First-principles data

At the r2SCAN level, beta1-Cu3Al (Fm-3m) shows an atomic volume of 12 A^3/atom.
At the revPBE+D3(BJ) level, 3C-SiC (F-43m) shows an atomic volume of 10 A^3/atom. In the lab, it shows a volume of 10.35 Å³/atom (diffraction).